Simulation summary

According to HSE06@PBE, a sheet of Pt3TeSSe4 has a calculated smallest direct gap of 1.613 eV. According to PW91, ScGaN2 [R-3m, no. 166] ((10-10)-plane biaxial strain: +1%) has a calculated smallest direct gap of 2.559 eV. According to HSE06@PBE, ZrRuN2 [R-3m] has a calculated smallest direct gap of 1.832 eV. According to PW91, tetragonal germanium oxide has a calculated smallest direct gap of 1.149 eV. As measured, it has a band gap of 4.68 eV (rutile, 10 K, optical absorption). According to optB88-vdW, silicon dioxide [Fd-3m, no. 227] has a calculated smallest direct gap of 6.186 eV. Experiment gives SiO2 (P42/mnm) an optical gap of 8.75 eV (single crystal, 290 K, optical absorption threshold). At the HSE06@PBE level, OsGe [P2_13, no. 198] ((111)-plane biaxial strain: +1.6%) shows a calculated smallest direct gap of 0.819 eV. At the GW (G0W0@PBE) level, In2SeS [P-6m2, no. 187] ((0001)-plane biaxial strain: +1.5%) shows a calculated smallest direct gap of 0.760 eV. According to PBEsol, NaAgI2O6 [Pc] has a calculated smallest direct gap of 2.150 eV. At the PBE level, K2SnTe3 [Cmce] (-2.25% biaxial strain in the (010) plane, other dimensions held) shows a calculated smallest direct gap of 1.018 eV. According to LAK, ZrTiSe4 [P-4m2, no. 115] has a calculated smallest direct gap of 0.473 eV. At the PBE0@PBE level, yttrium(III) oxide [P2_1/m, no. 11] shows a calculated smallest direct gap of 5.344 eV. In the lab, Y2O3 (Ia-3) shows a band gap of 5.7 eV. At the GW (G0W0@PBE) level, InGaAl2P4 [P3m1, no. 156] (+3% (0001) biaxial strain, out-of-plane dimension fixed) shows a calculated smallest direct gap of 1.579 eV. According to SCAN, CaPbSn2O6 [P4mm, no. 99] has a calculated smallest direct gap of 2.801 eV. At the PBE level, Ga3Al2Sb5 [R3m, no. 160] (under an applied pressure of 3 GPa) shows a calculated smallest direct gap of 0.382 eV. In the lab, Al0.4Ga0.6Sb (alloy, F-43m) shows a band gap of 1.16 eV (300 K, cast ingot, p-type 8.6e17 to 2.8e18 cm-3, optical). According to PBE0@PBE, YInGa4Al2N8 [Pm, no. 6] (+2.4% strain along the [100] axis, no transverse cell relaxation) has a calculated smallest direct gap of 3.156 eV. At the rev-vdW-DF2 level, Mg2CdZn3O6 [P3m1, no. 156] shows a calculated smallest direct gap of 1.336 eV. At the HSE06@PBE level, W2MoO9 [Cmmm] (+2% biaxial strain in the (001) plane, other dimensions held) shows a calculated smallest direct gap of 2.446 eV. At the r2SCAN+rVV10 level, MgPbS2 [R3m, no. 160] shows a calculated smallest direct gap of 1.914 eV. According to GW (G0W0@PBEsol), K2SeBr6 [Fm-3m] has a calculated smallest direct gap of 3.238 eV. According to PBE, yttrium monoaluminate [R-3c, no. 167] has a calculated smallest direct gap of 5.082 eV. According to HSE06, ZrTi2GeO8 [P2] (+3% uniaxial strain along [010]) has a calculated smallest direct gap of 4.167 eV. At the vdW-DF2 level, MgPbSe2 [P3m1] shows a calculated smallest direct gap of 1.670 eV. At the HSE06@PBE level, MgZnO2 [P3m1, no. 156] (+2% uniaxial deformation along [0001]) shows a calculated smallest direct gap of 3.337 eV. Experimentally, MgZnO2 (alloy, P63mc) has a band gap of 4.5 eV (film). According to PBE0@PBE, Pb2SnSe4 [Ama2, no. 40] has a calculated smallest direct gap of 2.715 eV. At the PBE level, BaCdAs2O7 [P-1, no. 2] ((001)-plane biaxial strain: -1.5%) shows a calculated smallest direct gap of 2.767 eV. According to r2SCAN, a 2D slab of BiScSeTe2 has a calculated smallest direct gap of 1.344 eV. According to PBEsol, Al2AsSb [P-4m2, no. 115] has a calculated smallest direct gap of 0.640 eV. At the PBEsol level, GeSnO4 [P63mc] (on the lattice of GeTiO4) shows a calculated smallest direct gap of 3.035 eV. According to r2SCAN, a 2D slab of Ga2TeSe has a calculated smallest direct gap of 1.711 eV. According to PBE, titania [P3_221, no. 154] (at the lattice parameters of GeO2) (remark: doubtful) has a calculated smallest direct gap of 3.700 eV. As measured, unstrained TiO2 (anatase, I41/amd) has a smallest direct gap of 3.98 eV (experiment quoted from earlier work). At the PBE level, PbHf2SiO8 [P2] (on the lattice of SnHf2SiO8) shows a calculated smallest direct gap of 2.294 eV. According to PBE+D3(BJ), LiF2H [R-3m, no. 166] has a calculated smallest direct gap of 8.403 eV.